First-principles data

- SrBiPO6 in P312: PBEsol ΔEf -1.88 eV per atom
- Rb2BiIO6 in Fm-3m: MACE-MPA-0 (machine-learned potential) Hill shear modulus 50.55 GPa, VRH Young's modulus 127.1 GPa, c11 164.9 GPa, c12 48.25 GPa, c44 45.94 GPa, Poisson's ratio (Voigt–Reuss–Hill average) 0.257
- HfZr2Se6 in R-3: HSE06+D3(BJ) ΔEf -1.54 eV per atom
- MgCdZn2Se4 in Amm2: r2SCAN (remark: without LO-TO splitting) top zone-centre optical mode 298 cm^-1
- wurtzite CdSe in P63mc, -1.5% uniaxial strain along [11-20]: SOGGA atomic volume 27.8 A^3/atom [measured: unstrained CdSe (P63mc): volume = 28.05 Å³/atom (diffraction)]
- Sc3InGa2N6 in P3m1: PBEsol ΔEf -1.02 eV per atom
- LaNiO2 in P4/mmm, -1.6% biaxial strain in the (001) plane: PBEsol (remark: doubtful) magnetic moment per atom 0.03 μB/atom
- Al2Ga2TeSe2S in Pm: HISS+SOC theoretical VBM–CBM gap 2.01 eV
- TaW in Cmmm: EAM (force field) atomic volume 16.8 A^3/atom
- Y2CN2O2 in P-3m1, (0001) plane strained biaxially by -3%: r2SCAN relative change in the (0001) interplanar spacing 2.247 %
- CaBiS3 in C2/m: LDA atomic volume 25.9 A^3/atom
- MgTiIrZn in F-43m: optPBE-vdW (remark: without LO-TO splitting) top zone-centre optical mode 300 cm^-1